Calculated properties

When AlBGaInP4 (space group Pm) is calculated with r2SCAN, the E_form is -0.3 eV/atom.

When a neutral vacancy on the Al sublattice (site 3 of 3) in Al5Cu (space group Cmmm) (supercell of 36 atoms, under aluminum-rich conditions) is calculated with rev-vdW-DF2 (remark: doubtful: it includes the strain energy of another functional's geometry), the defect formation enthalpy ΔH_f is 0.5 eV.

When GeInO7SiY (space group P1) is calculated with PBE0@PBE, the calculated E_g is 5.6 eV.

When the (11-20) surface of PbSnSTe (space group R3m) (6.6 Å film) is calculated with PBE, the mean NN distance is 2.742 Å, the geometric slab thickness excluding atomic radii is 4.616 Å and the shortest interatomic contact is 2.554 Å.

When CGeSiSn (space group R3m) is calculated with PBEsol, the a is 3.728 Å, the c-axis length is 18.39 Å, the crystallographic density D_x is 5.209 g cm⁻³, the mean NN distance is 2.097 Å and the shortest interatomic contact is 1.893 Å.

When N3NbTiZr (space group Imm2) is calculated with r2SCAN, the E_form is -1.7 eV/atom.

When C3Ta2Ti (space group Immm) is calculated with PBEsol, the average DOS within approximately ±0.2 eV of the Fermi level is 0.301 states/eV per atom.

When nickel monosilicide (NiSi) (space group Pmmn) is calculated with optB88-vdW, the average DOS within approximately ±0.4 eV of the Fermi level is 0.285 states/eV per atom.

We ran r2SCAN on an ordered Sn0.25Si0.75(11-20) slab (space group R3m) (hydrogen-terminated film, 6.1 Å thick) and found that its VBM depth below vacuum is 5.0 eV.

When the (110) surface of CaSO4 (space group F-43m) (6.0 Å film) is calculated with PBEsol, the mean NN distance is 1.605 Å, the geometric slab thickness excluding atomic radii is 2.867 Å and the shortest interatomic contact is 1.486 Å.

When molybdenum diphosphide (MoP2) (space group C2/m) is calculated with PBEsol, the average DOS within approximately ±0.2 eV of the Fermi level is 0.225 states/eV per atom.

When Pt3Si2 (space group Cmcm) is calculated with PBE, the cell volume per atom is 15 Å^3/atom.

We ran PBEsol on Mg2Y4GeSb3 (space group Amm2) and found that its crystallographic density D_x is 5.629 g cm⁻³, its mean NN distance is 2.935 Å, its a is 4.130 Å, its b-axis lattice constant is 11.20 Å, its c-axis length is 10.75 Å and its mean nearest-neighbor distance d_NN(Ge) is 2.863 Å.

We ran PBE on a H-lanthanum orthoborate(010) slab (space group P21/m) (d_slab = 5.1 Å) and found that its calculated E_g is 3.6 eV.

When SrCa (space group P4/mmm) is calculated with PET-OMAD-S+D3(BJ) (machine-learned potential), the cell volume per atom is 43 Å^3/atom.

We ran PBE on an AsCd(001) slab (space group Pbca) (d_slab = 8.2 Å) and found that its E_surf is 0.3 J/m2.

When a Bi substitutional on Te (site 4 of 4) in a sheet of Ga3SeTe2 (1 in every 12 substituted) is calculated with LDA, the calculated largest eigenvalue gap in the neighborhood of the Fermi level is 1.265 eV and the calculated energy gap between occupied and unoccupied states is 0.000 eV.

When AgAlCo4Ta2 (space group Cmmm) is calculated with PBEsol, the calculated E_g is 0.0 eV.

We ran PBEsol on SrCu2N2 (space group P2/m) (remark: without LO-TO splitting) and found that its highest Γ-point phonon frequency is 696 cm⁻¹.

We ran PBE on CHfN2Zr2 (space group Immm) and found that its E_form is -1.5 eV/atom.

We ran WC on a BInP2(11-20) slab (space group R3m) (d_slab = 5.5 Å) and found that its E_surf is 0.3 J/m2.

When a two-dimensional structure of HfSe2SnTe2 is calculated with PBEsol, the average DOS within approximately ±0.4 eV of the Fermi level is 0.295 states/eV per atom.

We ran PET-OMat-S (machine-learned potential) on Pt substituting for Fe in FeCoNi (space group P3m1) (1 in 9) and found that its ΔE_sub is -0.4 eV.

When a ferroelectric orthorhombic zirconium(IV) oxide(100) slab (d_slab = 13.3 Å) is calculated with r2SCAN+rVV10, the calculated E_g^dir is 4.020 eV. In the lab, bulk ZrO2 (monoclinic, P21/c) shows a smallest direct gap of 5.3 eV (electron energy loss spectroscopy).

We ran LDA+U on the (100) surface of ZrTiO4 (space group Pmma) (5.8 Å film) (remark: doubtful: it includes the strain energy of another functional's geometry) and found that its E_surf is 1.2 J/m2.

We ran HSE06 on a slab model of the (001) surface of sodium hexafluoroarsenate(V) (NaAsF6) (about 8 Å thick, orientation given in the ordered crystal's axes, with hydrogen in place of the outermost fluorine) and found that its calculated E_g is 7.5 eV.

We ran PET-OMat-S (machine-learned potential) on AsMnO8SbSn (space group Cm) and found that its compression modulus is 60 GPa.

We ran MACE-MPA-0 (machine-learned potential) on the (11-20) surface of delafossite PdCoO2 (space group R-3m) (7.0 Å film) and found that its E_surf is 0.9 J/m2.

We ran r2SCAN+D3(BJ) on ordered In0.75Ga0.25Te (space group Pm) and found that its electron effective mass is 0.12 m₀.

When the (110) surface of cubic KBH4 (space group F-43m) (7.1 Å film) is calculated with HSE06+D3(BJ), the VBM depth below vacuum is 7.3 eV.

We ran LDA on the (11-20) facet of titanium monosulphide (TiS) (space group P-6m2) (d_slab = 8.2 Å) and found that its work function Φ is 3.8 eV.

When CrLiRu2 (space group Fm-3m) is calculated with PBE, the cell volume per atom is 12 Å^3/atom.